Calculated properties

formula	space group	system	theory	remark	average volume per atom [Å^3/atom]	measured
Na2Li2TeSe3	P3m1	at 0.5 GPa	GGA-PBE	-	24	-
TiOF	R-3m, #166	-	GGA-PBE	-	10	-
ScAlO3 perovskite	Pnma, #62	biaxial ε_∥ = -1.5%, (010) plane	rigid-ion Morse (force field)	-	9	unstrained ScAlO3 (Pnma): volume = 9.30 Å³/atom (293 K, diffraction)
K2TaNbO6	P-31c, #163	-	MACE-MPA-0 (machine-learned potential)	-	16	-
Nb6PtPd	P4/mmm, #123	biaxial ε_∥ = +0.5%, (110) plane	GGA-PBE	-	17	-
Mo4SSe7	P3m1, #156	biaxial ε_∥ = +0.5%, (0001) plane	GFN1-xTB (tight binding)	doubtful: it relaxed to a cell whose proportions differ from the given one's by over 8%	20	-
cubic ReO3	-	biaxial ε_∥ = +1.5%, (110) plane	WC	-	14	unstrained ReO3 (Pm-3m): volume = 13.02 Å³/atom (diffraction)
Tl4Ga4SSe7	Pm, #6	biaxial ε_∥ = +2%, (001) plane	r²SCAN+rVV10	-	28	-
TaVO5	I4mm	-	GGA-PBEsol	-	17	TaVO5 (Pnma): volume = 16.19 Å³/atom (diffraction)
B6N5P	Cm, #8	-	PBE+D3	-	11	-
Ga3Al4P7	R3m	R3m order with 43% unlike pairs	GFN1-xTB (tight binding)	-	22	-
ilmenite-type ZnSiO3	R-3, #148	-	PET-MAD-S 1.6 (machine-learned potential)	-	9	ZnSiO3 (C2/c): volume = 11.05 Å³/atom (diffraction)